Computed values

With r2SCAN+rVV10, we obtain for ordered AlAs0.75P0.25 [P-43m, cubic] a density of 3.41 g/cm³, an energy above competing phases of 4 meV/atom and a cohesive energy of 4.10 eV/atom.
Calculations on Na2NiH5 [P4/nmm] with r2SCAN (remark: the crystal is unstable) yield an energy to give off H2 of 0.11 eV per molecule.
With r2SCAN+U, we obtain for FeO [C2/c] a gain of the lowest order found, collinear or not, over the try's own of 0.0 meV per magnetic atom, a gain of a non-collinear order with the crystal held of 0.0 meV per magnetic atom, a gain of a non-collinear order over the lowest collinear one of 0.0 meV per magnetic atom, a gain of a non-coplanar order over the lowest flat or collinear one of 0.0 meV per magnetic atom, a lead of the lowest order, collinear or not, over parallel spins of 52 meV per magnetic atom and a magnetisation with spins free to turn of 0.00 T.
With PBEsol+DMFT at 600 K with a fixed double counting, paramagnetic, we obtain for intermetallic Fe3Pd13 [P4/mmm, tetragonal] (double counting: fixed, bands: pbesol, kelvin: 600) a paramagnet's gap by DMFT of 0.0 eV, a paramagnet's largest lasting local moment along one axis by DMFT of 3.09 μB and a largest instantaneous local moment along one axis by DMFT of 3.20 μB.
With r2SCAN, we obtain for iron indium oxide (Fe2InO4) [C2/m, monoclinic] a theoretical band gap of 0.32 eV.
Calculations on NaCaYCdF8 [I-4m2, tetragonal] with r2SCAN yield a volume of 13.2 Å³/atom.
Calculations on indium monoarsenide with r2SCAN+rVV10 yield a volume of 28.1 Å³/atom. As measured, it has a volume of 27.79 Å³/atom (diffraction).
With r2SCAN, we obtain for intermetallic Ho2Cu2Sn [Cmmm, orthorhombic] (remark: 4f moments left out) a net moment of 0.00 μB/atom.